Calculated properties

Formula  Space group  Case  Method  Remark  Result  lab value
MnNi4Si6  I-42m  -  DFT (PBEsol)  -  energy of formation -0.3 eV per atom  -
Ba6Hf3ZrO14  Amm2  -  r2SCAN meta-GGA  -  density 7.331 g/cm³; mean distance to the nearest neighbour 2.249 Å; lattice constant a 5.899 Å; lattice constant b 5.899 Å; lattice constant c 21.80 Å; mean distance from Hf to its 6 nearest neighbours 2.084 Å  -
BaMnWO6  P312  (11-20) surface, 10.2 Å thin film  LDA+U  doubtful: it includes the strain energy of another functional's geometry  surface energy 1.2 J/m²  -
ZrPtSe2Te2  P3m1  Cl-on-Se substitution (next to 3 Zr), on 1 of 8 sublattice sites  mBEEF  -  density of states within about 0.4 eV of the Fermi level 0.255 states/eV per atom  -
ThCrS3  Pnma  (001) surface, 11.7 Å thin film  DFT (PBEsol)  not the ground state  surface energy 0.8 J/m²  -
InGaSe2  Imm2  sheet, 2 layers  DFT-LDA  -  ionization potential 5.6 eV  -
PbO2  Pnma  (100) surface, 8.1 Å thin film  HSEsol+SOC  -  theoretical smallest direct gap 1.053 eV  -
Si2S3  R-3  -  r2SCAN+rVV10  -  mean electron mass 0.60 electron masses  -
HfCoSi3  Cmmm  (100) surface, 7.6 Å film  BEEF-vdW  doubtful: it includes the strain energy of another functional's geometry  surface energy 1.9 J/m²  -
rhombohedral ScCuO2  -  -  AM05  -  theoretical widest gap near the Fermi level 2.287 eV; theoretical gap between filled and empty levels 2.287 eV  optical gap 3.88 eV (3-layer polytype, powder, UV-vis absorption spectra)
Sc3PtGa2Al3  P-62m  neutral antisite Sc on the Al sublattice, 27 atoms per supercell  r2SCAN meta-GGA  doubtful: the average over energy may be far from the value at the Fermi level itself, and can even change the other way  density of states within about 0.4 eV of the Fermi level 0.319 states/eV per atom  -
Zn4Al3  P63/m  (0001) surface, 11.5 Å film  HSE06 hybrid DFT  -  theoretical band gap 0.0 eV  -